Calculated properties

When LaCoAl5 (P4/mmm, No. 123) (at 6 GPa) is calculated with PBEsol (remark: without LO-TO splitting), the ω_max(Γ) is 397 cm⁻¹. We ran PBEsol on zincblende cadmium(II) sulfide (remark: without LO-TO splitting) and found that its ω_max(Γ) is 235 cm⁻¹. As measured, CdS (F-43m) has a highest zone-centre phonon of 246 cm⁻¹ (film, 4.1 nm, 100 K, in situ resonant Raman). We ran r2SCAN on LuMoO4Br (P-1, No. 2) (-0.8% axial strain in the [001] direction) (remark: without LO-TO splitting) and found that its ω_max(Γ) is 961 cm⁻¹. We ran r2SCAN on Ag4Au2TaNbS8 (P-4m2) (remark: without LO-TO splitting) and found that its ω_max(Γ) is 394 cm⁻¹. When PtNi2 (Cmcm, No. 63) is calculated with r2SCAN (remark: without LO-TO splitting), the ω_max(Γ) is 255 cm⁻¹. We ran r2SCAN on CoPdCu2In (P3m1, No. 156) (with the lattice vectors of CoPdAu2In) (remark: without LO-TO splitting) and found that its ω_max(Γ) is 182 cm⁻¹. When Ti4ZnInO2 (P-6m2) is calculated with MACE-MPA-0 (machine-learned potential) (remark: without LO-TO splitting), the ω_max(Γ) is 337 cm⁻¹. When MgTi5 (P-6m2, No. 187) (at 10 GPa) is calculated with PBEsol (remark: without LO-TO splitting), the ω_max(Γ) is 318 cm⁻¹. When dimanganese arsenide (P4/nmm, No. 129) (with the lattice vectors of Mn2Sb) is calculated with PET-OMat-S (machine-learned potential) (remark: without LO-TO splitting), the ω_max(Γ) is 231 cm⁻¹. We ran PET-MAD-S 1.6 (machine-learned potential) on Zr2N2Te (P63/mmc, No. 194) (+2% (0001) biaxial strain, out-of-plane dimension fixed) (remark: without LO-TO splitting) and found that its ω_max(Γ) is 623 cm⁻¹. When SrSnP2O8 (C2/m) is calculated with r2SCAN (remark: without LO-TO splitting), the ω_max(Γ) is 1203 cm⁻¹. When Pb4CdSe2Te3 (R3m) is calculated with MACE-MPA-0 (machine-learned potential) (remark: without LO-TO splitting), the ω_max(Γ) is 147 cm⁻¹. When InGa3Al2As6 (Cm, No. 8) is calculated with r2SCAN (remark: without LO-TO splitting), the ω_max(Γ) is 364 cm⁻¹. We ran r2SCAN on Ga2CS (I-42d, No. 122) (remark: without LO-TO splitting) and found that its ω_max(Γ) is 704 cm⁻¹. We ran r2SCAN on In7N3Sb4 (R3, No. 146) (at 6 GPa) (remark: without LO-TO splitting) and found that its ω_max(Γ) is 541 cm⁻¹. When PtGeSi (P-62m) is calculated with HSE06 (remark: without LO-TO splitting), the ω_max(Γ) is 339 cm⁻¹. We ran EAM (force field) on Zr2AgAl2 (P4/mbm, No. 127) (remark: doubtful: it relaxed to a cell whose proportions differ from the given one's by over 8%; without LO-TO splitting) and found that its ω_max(Γ) is 328 cm⁻¹. We ran MACE-MPA-0 (machine-learned potential) on NbPt (Amm2, No. 38) (remark: without LO-TO splitting) and found that its ω_max(Γ) is 162 cm⁻¹. When HgMgS2 (P3m1, No. 156) is calculated with PET-OMAD-S (machine-learned potential) (remark: without LO-TO splitting), the ω_max(Γ) is 327 cm⁻¹. When Al3BN4 (P-43m, No. 215) is calculated with r2SCAN+D4 (remark: without LO-TO splitting), the ω_max(Γ) is 791 cm⁻¹. We ran PBEsol on Ti2Pd2GeSi (R3m, No. 160) (remark: without LO-TO splitting) and found that its ω_max(Γ) is 319 cm⁻¹. When YWO4 (Cmmm, No. 65) is calculated with r2SCAN (remark: without LO-TO splitting), the ω_max(Γ) is 817 cm⁻¹. We ran BLYP on cadmium(II) selenide (P3121, No. 152) (remark: without LO-TO splitting) and found that its ω_max(Γ) is 180 cm⁻¹. When Hg4S3Te (Cm, No. 8) is calculated with PET-OMat-S (machine-learned potential) (remark: without LO-TO splitting), the ω_max(Γ) is 245 cm⁻¹.